crystal & symmetry & system & functional & atomic volume [Å³/atom] & experimental value \\
\hline
rhombohedral Cl5 K4 Na1 & R-3m & -1.2% biaxial strain in the (0001) plane & PBE & 30.0 & - \\
HfTiSi4 & F222 & - & PET-OMAD-S (machine-learned potential) & 14.9 & - \\
hexagonal Co1 Fe1 & P-6m2 & +1% uniaxial strain along [0001] & PET-OMAD-S (machine-learned potential) & 9.9 & unstrained Co1 Fe1 (Pm-3m): volume 11.66 Å³/atom (diffraction) \\
trigonal Hg4 S2 Se1 Te1 & P3m1 & P3m1 order with 30% unlike pairs & PBE & 30.6 & - \\
hexagonal In2 P2 Sb1 Sc1 & P-6m2 & - & PBE+D3(BJ) & 28.9 & - \\
rhombohedral Al1 Ga1 In1 O6 Sc1 & R3 & -1.5% uniaxial strain along [0001] & LDA & 10.2 & - \\
cubic F3 Nb1 Rb1 & Pm-3m & at 12 GPa & r2SCAN & 14.4 & - \\
tetragonal Cu2 La1 Sb4 Y1 & P4mm & +1.2% uniaxial strain along [100] & LDA & 22.7 & - \\
B2 cobalt aluminide & - & -2% biaxial strain in the (001) plane & EAM (force field) & 14.2 & - \\
tetragonal Ca3 H2 I4 & I4/mmm & at 3 GPa & PBE & 34.0 & - \\
orthorhombic Co2 Ru2 Ta1 Ti1 & Imm2 & -3% biaxial strain in the (010) plane & SevenNet-l3i5 (machine-learned potential) & 13.5 & - \\
hexagonal molybdenum phosphide (MoP) & P-6m2 & -2.4% uniaxial strain along [0001] & LDA & 13.9 & unstrained MoP (P-6m2): volume 14.35 Å³/atom (diffraction) \\
trigonal Ag2 Br2 I1 Na1 & P3m1 & +3% biaxial strain in the (11-20) plane & SevenNet-0 (machine-learned potential) & 28.3 & - \\
rhombohedral Be1 Cd1 S1 Se1 & R3m & - & PBEsol & 20.7 & - \\
cubic F3 K1 Pd1 & Pm-3m & - & PBEsol & 15.1 & - \\
trigonal Pb1 S2 Zn1 & P3m1 & - & PBE & 27.0 & - \\
rhombohedral Ge1 Si5 Sn2 & R3m & +2% biaxial strain in the (100) plane & GFN1-xTB (tight binding) & 25.1 & - \\
Cu & Fm-3m & - & r2SCAN & 11.5 & volume 11.81 Å³/atom (diffraction) \\
TaVSe5 & I4mm & - & MACE-MPA-0 (machine-learned potential) & 37.4 & - \\
rhombohedral C1 La1 Lu1 O1 & R3m & +1.5% uniaxial strain along [0001] & r2SCAN & 16.7 & - \\
tetragonal F1 Li1 Ni6 O6 & I4/mmm & - & PBE+U & 9.3 & - \\
monoclinic N2 Sr1 Zn2 & P2/m & -0.8% uniaxial strain along [100] & optB88-vdW & 15.0 & - \\
tetragonal Mg1 O2 Zn1 & P4mm & - & PBEsol & 9.6 & - \\
hexagonal C1 N1 Nb1 Ti1 & P-6m2 & - & PBE & 12.3 & - \\